First-principles data

* C<sub>6</sub>H<sub>6</sub>ON<sub>2</sub>S<sub>2</sub> (P2<sub>1</sub>/c, monoclinic): HSE06 calculated band gap 2.93 eV
* Ni<sub>4</sub>Cu<sub>4</sub>Zn (I4/mmm, tetragonal), (2 1 1)-oriented surface: r2SCAN work function 4.38 eV
* BiTeO4 (Cc), (20-1) surface: r2SCAN surface energy 0.63 J/m²
* LiTi<sub>3</sub>Te<sub>6</sub> (P-3m1, trigonal): r²SCAN+rVV10 (remark: the magnetic order is undecided) largest atomic moment 0.51 μB, magnetisation 0.04 T, size of the spin polarisation at Fermi level 63 %, lead of parallel spins over the best other order 0.0 meV per magnetic atom
* In5S7 (C2/m): r2SCAN formation energy -0.67 eV per atom
* Sr(N<sub>3</sub>)<sub>2</sub> (P2<sub>1</sub>/m, monoclinic): HSE06 calculated band gap 5.20 eV
* CsSbF<sub>6</sub> (R-3, rhombohedral): r²SCAN+rVV10 volume 17.1 Å³ per atom; vs measured: volume = 18.62 Å³/atom (diffraction)
* SrCo<sub>2</sub>Ga<sub>3</sub> (Cmcm, orthorhombic): r2SCAN density 6.69 g/cm³, energy above competing phases 31 meV/atom, cohesive energy 3.63 eV/atom, states at Fermi level 0.52 per eV per atom
* chalcopyrite AgGaSe<sub>2</sub> (I-42d, tetragonal), (1 1 0)-oriented surface: r²SCAN+rVV10 surface energy 0.47 J/m²
* Hf<sub>3</sub>GaC<sub>2</sub> (P6<sub>3</sub>/mmc, hexagonal): r2SCAN shear modulus 130 GPa, Young's modulus 310 GPa
* Sr3(BO3)2 (R-3c): r2SCAN formation energy -3.10 eV per atom
* Sc3InS6 (C2/c), (26-1) surface: r2SCAN ionization energy 6.16 eV
* Zn2OS (I-42d): r²SCAN+rVV10 density 4.92 g/cm³, energy above competing phases 61 meV/atom, cohesive energy 3.56 eV/atom
* NaTbCdTe<sub>3</sub> (Cmcm, orthorhombic): r²SCAN+rVV10 volume 31.5 Å³ per atom
* Mn<sub>2</sub>VO<sub>5</sub> (C2/c, monoclinic): r²SCAN+rVV10 formation energy -2.31 eV per atom
* Hf<sub>2</sub>SnN MAX phase (P6<sub>3</sub>/mmc, hexagonal), (10-12)-oriented surface: r2SCAN surface energy 1.45 J/m²
* AgHg<sub>2</sub>GaSe<sub>4</sub> (I-42m, tetragonal): HSE06 calculated least direct gap 0.56 eV, calculated band gap with spin-orbit coupling 0.47 eV
* Ba2CuScO4 (P4/mmm): HSE06 calculated least direct gap 3.53 eV, calculated band gap with spin-orbit coupling 3.40 eV
* PrScO3 (Pnma): r2SCAN bulk modulus 172 GPa
* ZnGa<sub>2</sub>SiSb<sub>4</sub> (I-42m, tetragonal): HSE06 calculated least direct gap 1.12 eV, calculated band gap with spin-orbit coupling 0.79 eV
* Sr<sub>2</sub>PdGe<sub>3</sub> (Fmmm, orthorhombic): r2SCAN magnetic moment 0.00 μB per atom
* MnP-type RhSb: r²SCAN+rVV10 formation energy -0.53 eV per atom
* Cu<sub>2</sub>TiGa (Fm-3m, cubic): r2SCAN density 7.67 g/cm³, energy above competing phases 19 meV/atom, cohesive energy 4.09 eV/atom, states at Fermi level 0.39 per eV per atom
* nickelphosphide (Ni<sub>3</sub>P), (1 1 0)-oriented surface: RPBE adsorption energy of C by RPBE 2.942 eV, adsorption energy of CH3 by RPBE 0.93 eV, adsorption energy of C less that of CH3 by RPBE 2.01 eV